scandium iron germanide ScFe2Ge2 [Pbcm] / PBE / calculated E_gap: 0.2 eV
BeAl2SeS3 [Ima2] / PBE / net magnetization: 0.0 μB per atom
TiBe2 (titanium diberyllide) [P6/mmm] / r2SCAN / density: 3.21 g/cm3 / crystal binding energy relative to isolated atoms: 4.26 eV atom⁻¹ / electronic DOS g(E_F): 0.59 per eV per atom [measured: TiBe2 (Fd-3m): density 3.262 g/cm³ (X-ray density)]
beta-TiCu4 / r2SCAN / volume: 12 Å³/atom
Au2AsS2 [C2/m] / r2SCAN+rVV10 / net magnetization: 0.0 μB per atom
sodium aluminum phosphide NaAlP8 [P-1] / HSE06 / calculated minimum vertical gap between the valence and conduction bands: 1.30 eV
Co3TeO6 (tricobalt tellurate) [R3] / r2SCAN+U+rVV10 (remark: the magnetic order is undecided) / highest magnetic moment on any atom: 2.59 Bohr magnetons / saturation magnetization: 0.00 T / energy advantage of parallel spin alignment over the best alternative arrangement: -12 meV per magnetic atom [measured: ordered moment 2.87 μB (for Co, 1.5 K, neutron powder diffraction)]
Bi2AuO4I [C2/m] / HSE06 / calculated E_gap: 2.3 eV
SbP6Cl3 [P31m] / HSE06 / calculated E_gap: 1.7 eV
MgMnTe2 [P-3m1] / HSE06 / HSE06 band gap reduction on ferromagnetic spin alignment: 0.25 eV / HSE06 band gap in the ferromagnetic state: 1.03 eV
CdS (cadmium sulfide) [R3m] / PBE / net magnetization: 0.0 μB per atom
rubidium manganese iodide RbMn2I5 [C2] / r2SCAN / calculated E_gap: 3.1 eV
lithium manganese rhodium nitride LiMn2RhN [P4/mmm] / r2SCAN / density: 6.76 g/cm3 / crystal binding energy relative to isolated atoms: 4.11 eV atom⁻¹ / electronic DOS g(E_F): 0.217 per eV per atom
sodium bismuth copper oxide NaBiCu2O4 [Fmm2] / r2SCAN / enthalpy of formation: -1.1 eV atom⁻¹
KYMgTe3 [Cmcm] / r2SCAN / enthalpy of formation: -1.4 eV atom⁻¹
Nb5NiAuGa [Fmmm] / r2SCAN / density: 9.84 g/cm3 / energy relative to the most stable decomposition products: 44 meV/atom / crystal binding energy relative to isolated atoms: 5.60 eV atom⁻¹ / electronic DOS g(E_F): 0.91 per eV per atom